DFT results

rutile-type ZrO2 (P42/mnm), +1% biaxial strain in the (001) plane by GGA-PBEsol -> energy relative to the unstrained cell 2.401 meV/atom, mean in-plane stress, positive in tension 3.303 GPa
trigonal Sc$_{2}$AlN$_{3}$ (P$\bar{3}$m1), +2% [11$\bar{2}$0] uniaxial strain by r²SCAN -> energy relative to the unstrained cell 4.767 meV/atom, uniaxial stress, positive in tension 7.258 GPa
orthorhombic MgCdZn$_{2}$S$_{4}$ (Amm2) by GGA-PBEsol -> electron effective mass 0.19 electron masses
tetragonal VMn$_{2}$Al (P4$_{2}$/mmc) by r²SCAN (remark: doubtful: it includes the strain energy of another functional's geometry) -> formation energy -0.27 eV per atom
tetragonal Ca$_{4}$PSbO (I4mm) by GGA-PBEsol -> lattice constant a 4.526 Å, lattice constant c 15.87 Å, density 3.361 g/cm³, mean distance to the nearest neighbour 2.566 Å, shortest distance from P to its first shell of neighbours 2.866 Å, longest distance from P to its first shell of neighbours 3.239 Å
hexagonal CsLiO (P6$_{3}$/mmc) by MACE-MPA-0 (machine-learned potential) (remark: without LO-TO splitting) -> highest zone-center phonon 465 cm⁻¹
trigonal Sn$_{3}$Se$_{2}$Te (P$\bar{3}$m1), biaxially strained by +1.5% in the (0001) plane by GGA-PBE -> energy relative to the unstrained cell 2.782 meV/atom, mean in-plane stress, positive in tension 1.009 GPa
cubic Li$_{5}$BiO (F$\bar{4}$3m), at 2 GPa by PBE+D3(BJ)+SOC -> volume 15.5 Å³ per atom
tetragonal CdZnS$_{2}$ (P$\bar{4}$m2) by GGA-PBEsol -> volume 21.8 Å³ per atom
trigonal VSnS$_{3}$Se (P3m1) by PBE+D3(BJ) -> density of states within about 0.2 eV of the Fermi level 0.447 states/eV per atom, spin polarisation near the Fermi level 71.95 %, largest spin moment on one atom 1.167 μB
trigonal Zn$_{6}$SeS$_{2}$Te$_{3}$ (P31m), biaxially strained by +0.8% in the (0001) plane by GGA-PBEsol -> lowest optical phonon at the zone centre (negative if imaginary) 47.22 cm⁻¹
NbWS$_{2}$Se$_{2}$, isolated sheet, in-plane ε$_{xx}$ = ε$_{yy}$ = +1.5% by GFN1-xTB (tight binding) -> density of states within about 0.2 eV of the Fermi level 0.781 states/eV per atom, energy relative to the unstrained cell 4.168 meV/atom, mean in-plane stress, positive in tension 1.224 N/m
orthorhombic LiSe$_{2}$O$_{2}$Cl (Imm2), lattice parameters set to LiS$_{2}$O$_{2}$Cl values by PBE+D3(BJ) -> mean distance to the nearest neighbour 1.828 Å, mean distance from the Se site to its first shell of neighbours 2.188 Å
tetragonal FePd$_{3}$Cu$_{3}$Al (P$\bar{4}$m2), biaxially strained by +0.8% in the (001) plane by GGA-PBEsol -> lattice constant a 3.724 Å, lattice constant c 7.520 Å, density 9.437 g/cm³, mean distance to the nearest neighbour 2.612 Å, shortest distance from Fe to its first shell of neighbours 2.633 Å, longest distance from Fe to its first shell of neighbours 2.701 Å
trigonal TaSiC$_{2}$ (P3m1) by GGA-PBEsol -> formation energy 0.10 eV per atom
tetragonal LaCu$_{2}$Sn$_{2}$ (P4/nmm), +3% [001] uniaxial strain by r²SCAN -> energy relative to the unstrained cell 4.539 meV/atom, uniaxial stress, positive in tension 2.418 GPa
rhombohedral PbGeCl$_{2}$I$_{2}$ (R$\bar{3}$m) by DFT-LDA -> volume 29.8 Å³ per atom
trigonal TiCoAl (P3m1) by PET-OMat-S (machine-learned potential) -> volume 14.2 Å³ per atom
In3Ga2N5 (Cm), +0.75% uniaxial strain along [010] by GGA-PBEsol -> energy relative to the unstrained cell 0.431 meV/atom, uniaxial stress, positive in tension 1.398 GPa
trigonal ZrSnSSe$_{3}$ (P3m1), biaxially strained by +2% in the (0001) plane by GW (G0W0 from PBE) -> calculated smallest direct gap 1.575 eV
hexagonal CrHI (P6$_{3}$/mmc) by SevenNet-0 (machine-learned potential) -> lowest optical phonon at the zone centre (negative if imaginary) 44.06 cm⁻¹
monoclinic CdScS$_{2}$Cl (P2/m) by r²SCAN -> mean distance from the Sc site to its 4 nearest neighbours 2.517 Å
cubic hafnium(IV) oxide by MACE-MPA-0+D3(BJ) (machine-learned potential) -> elastic Debye temperature 495.9 K; vs experiment: HfO2 (P21/c): Debye temperature 484 K (polycrystal, from elastic constants, from sonic-resonance elastic moduli)
β-cristobalite silicon(IV) oxide (I$\bar{4}$2d), biaxially strained by +1.5% in the (001) plane by HSE06@PBE -> calculated smallest direct gap 7.454 eV; vs experiment: unstrained SiO2 (P42/mnm): optical gap 8.75 eV (single crystal, 290 K, optical absorption threshold)
trigonal Ru$_{2}$PtAg (P3m1), (0001) plane strained biaxially by +3%, remaining dimensions unchanged by GGA-PBEsol (remark: doubtful) -> energy relative to the unstrained cell 45.31 meV/atom
HAlO$_{2}$, isolated sheet by GGA-PBEsol -> electron affinity 1.40 eV
orthorhombic YV$_{8}$Fe$_{4}$ (Fmmm) by GGA-PBE -> largest spin moment on one atom 0.940 μB
hexagonal Ta$_{2}$NbN$_{3}$ (P$\bar{6}$m2) by LAK -> density of states within about 0.2 eV of the Fermi level 0.031 states/eV per atom
Hf3NbC2N2 (Cm), -4.5% uniaxial strain along [001], other dimensions held by PET-MAD-S 1.6 (machine-learned potential) -> energy relative to the unstrained cell 33.34 meV/atom, uniaxial stress, positive in tension -21.00 GPa
orthorhombic CsGaSeTe (Fmmm) by PET-OMAD-S (machine-learned potential) -> bulk modulus 20 GPa
monoclinic Mg$_{2}$CdZnSe$_{4}$ (Pm), uniaxial strain ∥ [100]: +2%, transverse dimensions constant by GGA-PBE (remark: without LO-TO splitting) -> highest zone-center phonon 272 cm⁻¹
orthorhombic ZrMoCo$_{6}$ (Pmm2) by SevenNet-l3i5 (machine-learned potential) -> formation energy -0.12 eV per atom